| formula | space group | case | functional | result | lab value |
|---|---|---|---|---|---|
| berlinite aluminum phosphate | No. 154 | - | PBE | lattice parameter a 5.061 Å; lattice parameter c 11.17 Å; density ρ 2.452 g/cm³; average nearest-neighbor distance ⟨d_NN⟩ 1.574 Å; distance from phosphorus to the closest atom in its first coordination shell 1.538 Å; maximum first-shell bond length around phosphorus 1.540 Å | a = 4.941, c = 10.96 Å (berlinite), density 2.56 g/cm³ (trigonal, single crystal, 298 K) |
| InGaO3 | No. 148 | -1% biaxial strain in the (0001) plane | PBE | lattice parameter a 5.245 Å; lattice parameter c 14.42 Å; density ρ 6.745 g/cm³; average nearest-neighbor distance ⟨d_NN⟩ 2.000 Å; distance from oxygen to the closest atom in its first coordination shell 1.969 Å; maximum first-shell bond length around oxygen 2.301 Å | - |
| KCo2SnF9 | No. 15 | - | PBE+U | lattice parameter a 7.419 Å; unit-cell parameter b 12.82 Å; lattice parameter c 7.867 Å; angle β between the conventional lattice vectors a and c 95.80 degrees | - |
| YRe2SiC | Cmcm | +0.5% uniaxial strain along [001] | r2SCAN | lattice parameter a 3.935 Å; unit-cell parameter b 10.85 Å; lattice parameter c 7.293 Å; density ρ 10.70 g/cm³; average nearest-neighbor distance ⟨d_NN⟩ 2.204 Å; distance from silicon to the closest atom in its first coordination shell 2.471 Å | - |
| LiNbO3 (lithium niobate) | No. 12 | +2% biaxial strain in the (001) plane | PBE | lattice parameter a 5.194 Å; unit-cell parameter b 9.955 Å; lattice parameter c 5.191 Å; density ρ 3.684 g/cm³; average nearest-neighbor distance ⟨d_NN⟩ 1.965 Å; distance from oxygen to the closest atom in its first coordination shell 1.944 Å | unstrained LiNbO3 (R3c): density 4.7 g/cm³ (single crystal, Li-deficient) |
| EuCaMn4P4 | No. 10 | -1.6% biaxial strain in the (001) plane | PBE | lattice parameter a 6.474 Å; unit-cell parameter b 3.740 Å; lattice parameter c 6.865 Å; density ρ 5.352 g/cm³; average nearest-neighbor distance ⟨d_NN⟩ 2.395 Å; distance from calcium to the closest atom in its first coordination shell 2.887 Å | - |
| cubic ZrO2 | Fm-3m | - | PBE | lattice parameter a 5.117 Å; density ρ 6.110 g/cm³; average nearest-neighbor distance ⟨d_NN⟩ 2.216 Å | a = 5.08 Å (fluorite), density 5.9 g/cm³ (cubic, stabilised with CaO) |
| Li2BiNbSe6 | No. 83 | - | PBEsol | lattice parameter a 6.940 Å; lattice parameter c 5.259 Å; density ρ 5.176 g/cm³; average nearest-neighbor distance ⟨d_NN⟩ 2.647 Å; distance from niobium to the closest atom in its first coordination shell 2.543 Å; maximum first-shell bond length around niobium 2.629 Å | - |
| tetragonal BiOI | P4/nmm | - | PBE+D3(BJ) | lattice parameter a 4.002 Å; lattice parameter c 9.117 Å; density ρ 8.005 g/cm³; average nearest-neighbor distance ⟨d_NN⟩ 2.692 Å | a = 3.994, c = 9.149 Å (PbFCl type, 298 K), density 7.92 g/cm³ (tetragonal, 298 K) |
| LaSbV2O8 | I-4m2 | - | PBE+U | lattice parameter a 7.404 Å; lattice parameter c 6.505 Å | - |
| Ti2Ga | No. 194 | +1% uniaxial strain along [11-20] | PBE | lattice parameter a 4.526 Å; lattice parameter c 5.461 Å; density ρ 5.632 g/cm³; average nearest-neighbor distance ⟨d_NN⟩ 2.654 Å; distance from titanium to the closest atom in its first coordination shell 2.615 Å; maximum first-shell bond length around titanium 2.968 Å | unstrained Ti2Ga (Ni2In type, P63/mmc): a = 4.51, c = 5.5 Å (approximate composition, X-ray diffraction) |
| HfSnSe2Te2 | - | two-dimensional crystal | PBE | lattice parameter a 3.869 Å; unit-cell parameter b 7.042 Å; average nearest-neighbor distance ⟨d_NN⟩ 2.757 Å; separation of the outermost nuclei along the surface normal 3.422 Å | - |
| K2HgO2 | No. 139 | - | PBE | lattice parameter a 3.997 Å; lattice parameter c 14.14 Å; density ρ 4.568 g/cm³; average nearest-neighbor distance ⟨d_NN⟩ 2.273 Å | a = 3.928, c = 13.88 Å (diffraction) |
| K2PtSeS | No. 47 | -1.6% biaxial strain in the (001) plane | LDA | lattice parameter a 3.593 Å; unit-cell parameter b 6.900 Å; lattice parameter c 9.434 Å; density ρ 5.457 g/cm³; average nearest-neighbor distance ⟨d_NN⟩ 2.707 Å; distance from platinum to the closest atom in its first coordination shell 2.351 Å | - |
| orthorhombic cesium lead bromide | - | - | PBEsol | lattice parameter a 9.690 Å; unit-cell parameter b 4.548 Å; lattice parameter c 16.67 Å; density ρ 5.242 g/cm³; average nearest-neighbor distance ⟨d_NN⟩ 3.087 Å; smallest separation between any lead atom and another atom 2.859 Å | a = 8.261 Å (powder XRD, on the paper's own axes), density 4.86 g/cm³ (orthorhombic) |
| ZrTiSi4 | No. 12 | - | LDA | lattice parameter a 13.90 Å; unit-cell parameter b 3.580 Å; lattice parameter c 7.171 Å; density ρ 4.678 g/cm³; average nearest-neighbor distance ⟨d_NN⟩ 2.494 Å; angle β between the conventional lattice vectors a and c 90.09 degrees | - |